Simulation summary

| Formula | Space group | Case | experimental value | Method | Remark | Result |
|---|---|---|---|---|---|---|
| orthorhombic ZnGeN2 | Pna21 | -1% uniaxial strain along [001] | - | DFT-r2SCAN | - | harmonic mean of the directional hole effective masses 0.496 m0; energy relative to the unstrained structure 1.293 meV atom⁻¹; tension-positive uniaxial stress -3.562 GPa |
| GaMn₆ZrGe₅ | P6̄m2, No. 187 | - | - | DFT-r2SCAN | doubtful: it includes the strain energy of another functional's geometry | ΔEf -0.28 eV per atom |
| Pb₇Sn₂Si | Cm, No. 8 | under 2 GPa | - | DFT-PBEsol | - | mean atomic volume 35.0 Å³ per atom |
| CuNaS | Cmcm, No. 63 | - | - | DFT-PBEsol | - | ρ_calc 3.735 g/cm^3; ⟨dNN⟩ 2.496 Å; lattice constant a 3.872 Å; b-axis lattice constant 6.705 Å; lattice parameter c 8.123 Å; avg. NN distance at the Na site (2 neighbors) 3.018 Å |
| Mn₂N | P3̄1m, No. 162 | - | - | MACE-MPA-0 (machine-learned potential) | - | K0 101 GPa |
| Pt₃Fe | P4/mmm, No. 123 | - | Pt3Fe (disordered, Fm-3m): saturation moment per atom = 1 μB (disordered by plastic deformation, 24.9 at.% Fe) | OFR2 | not the ground state | total magnetic moment per atom 0.94 μB per atom |
| CuZnCa₂Ba₂ | Pm, No. 6 | using the Ba₂Ca₂ZnCd cell parameters | - | DFT-PBEsol | - | D(E) averaged from about 0.2 eV below to about 0.2 eV above EF 1.077 states/eV per atom |
| HfZrV2Se2Te6 | Pm | - | - | rev-vdW-DF2 | - | ΔEf -0.65 eV per atom |
| Mn₂Ti | Fd3̄m, No. 227 | parallel spins | Mn2Ti (P63/mmc): volume = 13.27 Å³/atom (diffraction) | DFT (LDA) | doubtful | mean atomic volume 11.9 Å³ per atom |
| Mg₂CaAs₂O₈ | R3̄, No. 148 | - | - | SevenNet-0 (machine-learned potential) | - | lowest optical phonon frequency at Γ (imaginary shown as negative) -114.6 cm⁻¹ |
| SiGe | P-6m2 | +1.5% biaxial strain in the (10-10) plane, other dimensions held | Si0.5Ge0.5 (diamond-type random alloy, Fd-3m): highest zone-centre phonon = 490 cm⁻¹ (film, 300 K, Raman scattering) | DFT-HSE06 | without LO-TO splitting | maximum zone-center phonon frequency (no LO-TO splitting) 457 cm⁻¹ |
| HgBeGe₂P₄ | Aem2, No. 39 | - | - | PET-MAD-S 1.6 (machine-learned potential) | - | transverse acoustic velocity vT in polycrystalline form 2.988 km/s; Debye characteristic temperature from elastic data 364.5 K |
| BiO2 | I41/amd | - | BiO2 (P21/m): volume = 23.80 Å³/atom (298 K, diffraction) | DFT-PBEsol | - | mean atomic volume 17.6 Å³ per atom |
| IrSi₄O₁₀ | P4/ncc, No. 130 | - | - | rVV10 | - | harmonic mean of the directional hole effective masses 3.594 m0 |
| PtZnLa₂O₆ | C2/m, No. 12 | - | - | DFT-r2SCAN | - | mean atomic volume 12.6 Å³ per atom |
| HgCuAgGeTe₄ | I4̄, No. 82 | +1.6% [110] uniaxial strain | - | PBEsol+D3 | - | theoretical band gap 0.00 eV |
| Zn₇MgO₈ | Cm, No. 8 | (100) in-plane biaxial strain of +0.8% | - | rigid-ion Morse (force field) | - | energy relative to the unstrained structure 0.868 meV atom⁻¹; mean in-plane normal stress in the tension-positive convention 1.479 GPa |
| Mg₈SeTe₇ | Fmm2, No. 42 | (100) in-plane biaxial strain of -1.5% | - | WC | - | average electron effective mass 0.18 m0 |
| MnPt4CoNi3 | Imm2 | +2% biaxial strain in the (001) plane | - | DFT-r2SCAN | - | total magnetic moment per atom 1.03 μB per atom |
| Fr2AgCl6 | Fm-3m | at 4.5 GPa | - | MGGAC | - | D(E) averaged from about 0.2 eV below to about 0.2 eV above EF 0.371 states/eV per atom |
| TiNaS₂ | P3̄m1, No. 164 | - | - | PET-OMat-S (machine-learned potential) | - | arithmetic mean of the Voigt and Reuss shear moduli 35.16 GPa; polycrystalline Young's modulus (Hill) 86.64 GPa; elastic stiffness constant C11 99.60 GPa; elastic stiffness constant C12 22.59 GPa; elastic stiffness constant C13 32.51 GPa; elastic stiffness constant C33 112.9 GPa |
| Ga₂MoTi₂ | P4/mbm, No. 127 | - | - | DFT-PBEsol | - | ΔEf -0.38 eV per atom |
| InBSb₂ | R3m, No. 160 | - | - | SCAN | doubtful: it includes the strain energy of another functional's geometry | ΔEf 0.40 eV per atom |
| post-perovskite Al₂O₃ | - | - | Al2O3 (phase not stated): band gap = 8.8 eV | DFT-PBEsol | - | theoretical band gap 4.47 eV |